DFT results

DFT (PBE) gives orthorhombic FePtPdNi (#47) a longest distance from Pd to its first shell of neighbours of 2.727 Å.

PBE+D3(BJ) gives ScB5P6 (P-62m) a volume of 15.5 Å³/atom.

DFT-LDA gives orthorhombic Cu3Al (#47) a density of states within about 0.2 eV of the Fermi level of 0.276 states/eV per atom and a mean Fermi velocity of 10.42 10⁵ m/s.

r2SCAN meta-GGA gives hexagonal Zn3TlPAs2 (#187) a formation energy of -0.09 eV/atom.

PW91 gives orthorhombic HfTa2TiSi4 (#47) (under 20 GPa) a density of states within about 0.2 eV of the Fermi level of 0.454 states/eV per atom.

DFT (PBEsol) predicts that tetragonal SrLaInO4 (#107) has a volume of 15.3 Å³/atom.

DFT-LDA predicts that tetragonal TaAs2 (#139) (at the lattice parameters of WAs2) (remark: doubtful) has a mean Fermi velocity of 4.573 10⁵ m/s.

r2SCAN meta-GGA predicts that tetragonal Pb3Be3S2Se4 (#99) has a volume of 23.5 Å³/atom.

DFT (PBEsol) gives monoclinic Cd6S3Se2Te (#8) a volume of 27.4 Å³/atom.

DFT (PBE) gives monoclinic In3Ga4AlP8 (#6) a volume of 22.8 Å³/atom.

DFT (PBEsol) gives Si3P4 (P63/m) a formation energy of 0.08 eV/atom.

SevenNet-0+D3(BJ) (machine-learned potential) predicts that LiGaO2 (P41212) has a volume of 11.3 Å³/atom. Experiment gives LiGaO2 (Pna21) a volume of 10.75 Å³/atom (diffraction).

DFT (PBEsol) gives tetragonal La2Co2O3Se2 (#139) (FM spin arrangement) a density of states within about 0.2 eV of the Fermi level of 0.601 states/eV per atom, a spin polarisation near the Fermi level of -24.36 % and a largest spin moment on one atom of 2.221 μB. As measured, La2Co2O3Se2 (I4/mmm) has an ordered moment of 3.5 μB (for Co, at 10 K, by neutron diffraction, on a powder).

DFT-LDA predicts that rhombohedral Sc4Te3 (#166) has a density of states within about 0.2 eV of the Fermi level of 0.716 states/eV per atom.

rSCAN gives monoclinic Li2CO3 (#12) (remark: doubtful: it includes the strain energy of another functional's geometry) a formation energy of -1.93 eV/atom. Experiment gives Li2CO3 (C2/c) a formation enthalpy of -1200 kJ/mol (thermochemical compilation).

DFT (PBEsol) gives CrSi (P213) (+1.5% uniaxial strain along [111]) a density of states within about 0.2 eV of the Fermi level of 1.066 states/eV per atom, an energy relative to the unstrained cell of 2.618 meV/atom and a uniaxial stress, positive in tension of 4.835 GPa.

SevenNet-l3i5 (machine-learned potential) predicts that rhombohedral Mg6TeSO12 (#148) has a bulk modulus of 138 GPa.

rev-vdW-DF2 predicts that tetragonal AgCuSn2 (#99) has a mean distance to the nearest neighbour of 2.818 Å, a lattice constant a of 3.208 Å, a lattice constant c of 7.978 Å and a mean distance from the Sn site to its first shell of neighbours of 3.189 Å.

r2SCAN meta-GGA gives an ultrathin sheet of W2MoS4Se2 a computed band gap of 1.89 eV.

DFT (PBE) predicts that trigonal ordered Hf0.5Zr0.5N (#156) (remark: doubtful: it includes the strain energy of another functional's geometry) has an energy relative to the P-3m1 order of -4.300 meV/atom.

DFT (PBEsol) predicts that orthorhombic AgGaOS (#25) (-3.6% equibiaxial strain in (010)) has a density of states within about 0.2 eV of the Fermi level of 0.133 states/eV per atom, an energy relative to the unstrained cell of 22.76 meV/atom and a mean in-plane stress, positive in tension of -5.855 GPa.

GFN1-xTB (tight binding) predicts that monoclinic SnGeSi4N8 (#6) (-1.2% uniaxial deformation along [100]) has a mean electron effective mass of 1.54 m_e.

AM05 predicts that TiN has a volume of 9.4 Å³/atom. In experiments on it, the volume is 9.51 Å³/atom (diffraction).

r2SCAN meta-GGA gives an ultrathin sheet of GeSb2Se2Te2 (uniaxial ΔL/L0 = -1% along the in-plane direction orthogonal to a shortest lattice vector) (remark: doubtful: the k-points may have missed a band edge, or a crossing of bands) an electron affinity of 3.88 eV.

DFT (PBEsol) gives Ru2CuNi (Pmmm) (-1.5% biaxial strain in the (001) plane) a longest distance from Cu to its first shell of neighbours of 2.610 Å and a strain normal to the (001) plane of 2.082 %.

DFT (PBE) predicts that CsRbGeI6 (F-43m) (on the lattice of CsRbSnI6) (remark: without LO-TO splitting) has a highest zone-center phonon frequency of 153 cm-1.

DFT (PBE) gives K5BaCrAs4 (Cc) a lattice constant a of 10.26 Å, a lattice constant b of 17.99 Å, a lattice constant c of 8.083 Å and a β of the conventional cell of 91.60 °.

r2SCAN meta-GGA predicts that hexagonal PtRu2Ni (#187) has a volume of 13.4 Å³/atom.

r2SCAN+D3(BJ) predicts that 2H-NbSe2 (+0.5% equibiaxial strain in (0001)) has a strain normal to the (0001) plane of -0.293 %.

MACE-MPA-0 (machine-learned potential) predicts that cubic KBiO3 (#221) (at the lattice parameters of KNbO3) has a lowest optical phonon at the zone centre (negative if imaginary) of 79.17 cm⁻¹.

DFT (PBE) gives monoclinic ordered Si0.5Ge2.5N4 (#6) a mean electron effective mass of 0.28 m_e.

DFT (PBE) gives cubic KTaO3 (#221) (-3% uniaxial deformation along [111]) (remark: without LO-TO splitting) a highest zone-center phonon frequency of 533 cm-1. In the lab, unstrained KTaO3 (Pm-3m) shows a highest zone-centre phonon of 543 cm⁻¹ (powder, 300 K, infrared reflectivity).